Calculated properties

Task: estimate the DFT-r2SCAN result for CsCuI2 (P4/nmm).
Answer: formation energy -1.05 eV per atom

In the lab, Mg2Si (Fm-3m) shows a formation enthalpy of -67 kJ/mol.
Q: What does DFT-r2SCAN give for tetragonal Mg2Si (P4/nmm)?
A: The formation energy is -0.08 eV per atom.

Q: What does MACE-MPA-0 (machine-learned potential) give for Sr2Rh (Fm-3m)?
A: The formation energy is -0.16 eV per atom.

Task: estimate the DFT-PBEsol result for MgWRh2 (P4/mmm).
Answer: formation energy -0.32 eV per atom

Q: What does DFT (LDA) give for orthorhombic KNa2AuO2 (Pnnm)?
A: The formation energy is -1.28 eV per atom.

Task: estimate the DFT-r2SCAN result for trigonal HgZn3SeTe3 (P3m1).
Answer: formation energy -0.49 eV per atom

Task: estimate the DFT-PBEsol result for cubic FrKTiCl6 (F-43m).
Answer: formation energy -1.87 eV per atom

Task: estimate the DFT (LDA) result for tetragonal CoPtNi2 (P4/mmm).
Answer: formation energy -0.04 eV per atom

Q: What does DFT-r2SCAN give for orthorhombic HfPdGe (Pnma)?
A: The formation energy is -0.87 eV per atom.

Task: estimate the MACE-MPA-0 (machine-learned potential) result for In2AlGa3As6 (P1).
Answer: formation energy -0.32 eV per atom

Task: estimate the DFT-PBEsol result for trigonal HgZn3S4 (P3m1).
Answer: formation energy -0.64 eV per atom

Task: estimate the DFT-r2SCAN result for KRbSiF2Cl4 (Cm).
Answer: formation energy -2.31 eV per atom

Experiment gives TaAl3 (I4/mmm) a formation enthalpy of -26.1 kcal/mol (298 K).
Q: What does DFT-HSE06 give for tetragonal TaAl3 (P4/mmm)?
A: The formation energy is -0.14 eV per atom.

Q: What does DFT-HSE06 give for cubic Mg6SnPbNF (F-43m)?
A: The formation energy is -0.72 eV per atom.

Task: estimate the DFT-r2SCAN result for rhombohedral Sc2CdO4 (R3m).
Answer: formation energy -3.01 eV per atom

Task: estimate the r2SCAN+D3(BJ) result for ScSb3Se2Te4 (Pm).
Answer: formation energy -0.56 eV per atom

Q: What does MACE-MPA-0 (machine-learned potential) give for Pb4SnTe5 (R-3m)?
A: The formation energy is -0.41 eV per atom.

Task: estimate the DFT-PBEsol result for tetragonal Au3InBi2 (I4/mmm).
Answer: formation energy -0.03 eV per atom

Q: What does DFT-PBEsol give for HfIn5Pt4 (C2/m)?
A: The formation energy is -0.57 eV per atom.

Task: estimate the DFT-HSE06 result for monoclinic CaCu2SeS (C2/m).
Answer: formation energy -1.07 eV per atom

Q: What does DFT (LDA) give for tetragonal CdHgZn2Se4 (P-42m)?
A: The formation energy is -0.51 eV per atom.

Q: What does DFT (LDA) give for monoclinic Cd3HgZn2Se6 (Cm) (remark: doubtful: it includes the strain energy of another functional's geometry)?
A: The formation energy is -0.49 eV per atom.

Q: What does DFT-HSE06 give for rhombohedral SrPd2Ga (R-3m)?
A: The formation energy is -0.83 eV per atom.

Task: estimate the DFT-HSE06 result for tetragonal Sc3Zn2Sn (P4/mmm) (remark: doubtful: it includes the strain energy of another functional's geometry).
Answer: formation energy -0.46 eV per atom